Q: What does PBE+D3(BJ) give for rhombohedral ordered MgSn0.5Ge0.5O3 (R3) (biaxial ε∥ = +2%, (11-20) plane)?
A: The calculated bandgap energy is 1.91 eV.

Q: What does PBE give for tetragonal ordered Mn3In0.5Ga0.5C (P4/mmm) (biaxial ε∥ = +1.5%, (001) plane)?
A: The mean atomic volume is 11.9 Å³ per atom.

Q: What does PET-OMat-S (machine-learned potential) give for cubic double perovskite strontium nickel molybdate (biaxial ε∥ = -2%, (001) plane)?
A: The mean atomic volume is 12.3 Å³ per atom.
As measured, unstrained Sr2NiMoO6 (I4/m) has a volume of 12.16 Å³/atom (diffraction).

Q: What does PBEsol give for tetragonal ZrMn4Al8 (I4/mmm) (at 4 GPa)?
A: The calculated bandgap energy is 0.00 eV.

Task: estimate the PBE result for orthorhombic ordered Ge0.5Si0.5O2 (Cmmm) (at the lattice parameters of SnSiO4).
Answer: nearest-neighbor distance averaged over all atoms 1.906 angstrom and Ge-site bond length averaged over the 6 nearest neighbours 1.996 angstrom

Q: What does PBE+D3 give for gallium antimonide (GaSb) (at 2 GPa)?
A: The calculated bandgap energy is 0.38 eV.
In experiments on GaSb (F-43m) at ambient pressure, the band gap is 0.67 eV (direct).

Q: What does LDA give for ScGaSb2 (P3m1) (on the lattice of AlGaSb2)?
A: The frequency of the lowest Γ-point optical mode (negative values denote imaginary frequencies) is -27.45 cm⁻¹.

Task: estimate the SevenNet-l3i5 (machine-learned potential) result for hexagonal Ta2MoN3 (P-6m2).
Answer: mean atomic volume 10.7 Å³ per atom

Q: What does PBEsol give for tetragonal TiVO4 (P-421m)?
A: The electronic density of states near the Fermi level (within about 0.4 eV) is 0.393 states/eV per atom, the electron spin polarization in an energy window around EF is 80.70 % and the highest spin magnetic moment among all atomic sites is 0.720 μB.

Q: What does PBEsol give for Sc3BiO6 (R3) (+1.5% uniaxial strain along [0001])?
A: The mean atomic volume is 12.6 Å³ per atom.

Q: What does r2SCAN give for monoclinic ordered In1.5Al0.5BN3 (Cm)?
A: The calculated density is 5.715 g cm⁻³, the nearest-neighbor distance averaged over all atoms is 1.797 angstrom, the cell parameter a is 13.36 angstrom, the b is 2.898 angstrom, the lattice constant c is 8.704 angstrom and the lattice angle β of the conventional cell is 124.6 deg.

Q: What does SCAN give for ferroelectric lithium tantalate (R3c) (remark: doubtful: it includes the strain energy of another functional's geometry)?
A: The heat of formation is -2.98 eV atom⁻¹.
Experiment gives LiTaO3 (R3c) a formation enthalpy of -1419.2 kJ/mol (hexagonal, 298 K).